First-principles data

PET-OMAD-S (machine-learned potential) predicts that ordered W0.5Mo0.5S3 (space group P3m1, no. 156) (remark: without LO-TO splitting) has a highest phonon wavenumber at q = 0 (without LO–TO splitting) of 509 cm-1.

GAM predicts that CaSiSe3 (space group Pm-3m, no. 221) has a volume of 24.1 Å^3/atom.

r²SCAN+D3(BJ) predicts that Bi3SbSeTe5 (space group R3m, no. 160) (+3% isotropic strain within the (0001) plane) has a calculated minimum direct energy gap of 0.386 eV.

DFT-HSE06 gives Be3Hg2Zn3S8 (space group P3m1, no. 156) a volume of 19.1 Å^3/atom.

PET-OMat-S (machine-learned potential) predicts that ordered KCaAs0.25P0.75 (space group P-1, no. 2) has an enthalpy of formation of -0.81 eV/atom.

DFT-PBEsol predicts that RbLiGeF6 (space group P312, no. 149) has an enthalpy of formation of -2.78 eV/atom.

WC predicts that Pb3SSeTe (space group P3m1, no. 156) has an enthalpy of formation of -0.54 eV/atom.

DFT-HSE06 gives B7As3Sb4 (space group R3, no. 146) (-3.6% isotropic strain within the (0001) plane) a calculated electronic band gap of 1.16 eV.

DFT-PBEsol predicts that RbHg2ScTe4 (space group I222, no. 23) has a transverse acoustic velocity v_T in polycrystalline form of 1.000 km/s and a Debye temperature from elastic wave velocities of 100.0 K.

DFT-HSE06 gives ZrMo2Se4Te2 (space group Cm, no. 8) (+3% isotropic strain within the (010) plane) a calculated electronic band gap of 0.00 eV.

rVV10 gives C7H4F2Se (space group P21/m, no. 11) an enthalpy of formation of -0.21 eV/atom.

DFT-HSE06 gives ordered Sr2AsCl0.5Br0.5 (space group P-1, no. 2) (at 6 GPa) a maximum distance from Br to its first-shell neighbors of 3.162 angstrom and a volume change of -12.60 %.

PET-OMat-S (machine-learned potential) gives La2PtLi (space group Pmc21) a volume of 26.6 Å^3/atom.

WC gives K2PdF3Cl (space group Amm2, no. 38) a bulk modulus K of 22 GPa.

vdW-DF-cx predicts that Mo2Co3Al (space group Cmmm) (at 4 GPa) has a calculated electronic band gap of 0.00 eV.

DFT-PBEsol predicts that Y4Au3Zn (space group P4/mmm, no. 123) has an enthalpy of formation of -0.75 eV/atom.

DFT-HSE06 predicts that BaYb2NiO5 (space group Immm, no. 71) (uniaxial [001] strain of +1.5%, laterally clamped) (remark: 4f levels left out) has a calculated electronic band gap of 3.43 eV.

OFR2 predicts that Ni (nickel) (space group Fm-3m, no. 225) (+0.5% isotropic strain within the (110) plane) has a magnetization M of 0.67 μB/atom. Measurements on unstrained Ni (fcc, Fm-3m) find a saturation moment per atom of 0.61 μB (0 K).

DFT-HSE06 predicts that CaMgPH (space group P63mc) has a calculated electronic band gap of 2.03 eV.

DFT-PBEsol gives GaBP2 (space group P3m1, no. 156) a polycrystalline shear modulus in the Voigt-Reuss-Hill approximation of 71.55 GPa, a VRH-averaged elastic modulus E of 176.3 GPa, a C11 of 195.1 GPa, a C12 of 67.73 GPa, a C13 of 41.38 GPa and a C33 of 306.6 GPa.

DFT-r2SCAN gives Ti6RhCu (space group I4/mmm) an enthalpy of formation of -0.26 eV/atom.

SevenNet-0 (machine-learned potential) gives Al2SnTe (space group I-42d, no. 122) a C44 of 14.70 GPa, a Poisson's ratio (Voigt–Reuss–Hill average) of 0.366, a polycrystalline longitudinal sound velocity of 3.749 km/s, a transverse acoustic velocity v_T in polycrystalline form of 1.721 km/s and a Debye temperature from elastic wave velocities of 183.4 K.

HSE06+D3 gives C8H10 (space group P21/c, no. 14) a unit-cell edge length a of 5.490 angstrom, a b-axis length of 14.64 angstrom, a unit-cell edge length c of 8.731 angstrom, a ρ_calc of 1.122 g/cm^3, an average nearest-neighbor distance of 1.104 angstrom and a lattice angle β of the conventional cell of 116.4 degrees. Measurements on it find a = 5.614, b = 14.97 Å (160 K, X-ray diffraction, on the paper's own axes).

rev-vdW-DF2 predicts that alpha-elemental nitrogen (space group Pa-3, no. 205) (uniaxial [110] strain of -3.6%, laterally clamped) has an average nearest-neighbor distance of 1.111 angstrom, a shortest center-to-vertex distance in the N coordination polyhedron of 1.111 angstrom and a maximum distance from N to its first-shell neighbors of 1.111 angstrom.

DFT-PBEsol predicts that Hg3BeS2Se2 (space group Cmm2, no. 35) has a volume of 23.8 Å^3/atom.

DFT-PBEsol gives CoPd4 (space group I4/m, no. 87) (collinear AFM, moments changing sign from one (110) plane to the next) a magnetization M of 0.00 μB/atom.

EAM (force field) gives FeCo2NiPd (space group P-1, no. 2) (ordering with P-1 symmetry, 60% of pairs unlike) a volume of 12.0 Å^3/atom.

DFT-PBEsol predicts that ordered Mg0.5Cd0.5CO3 (space group R-3, no. 148) (constrained to the MgFeC2O6 lattice) has a bulk modulus K of 169 GPa.

DFT-r2SCAN predicts that CuHg2AlSe4 (space group Cm) (+2% uniaxial strain along [001]) has a total energy per atom referenced to zero strain of 0.735 meV/atom and a uniaxial stress σ (positive in tension) of 0.122 GPa.

MS-PBEl gives NbSnPtS6 (space group P3m1) (+3.38% shear strain between [1-100] and [11-20]) a D(E) averaged from about 0.2 eV below to about 0.2 eV above E_F of 0.253 states/eV per atom.

DFT-HSE06 gives Cd6BeS3Te4 (space group R3m, no. 160) (at 8 GPa) a volume change of -11.78 %.

HSE06+D3(BJ) predicts that C2H8N4O3 (space group P21/c, no. 14) (at 1.5 GPa) has a calculated electronic band gap of 6.91 eV.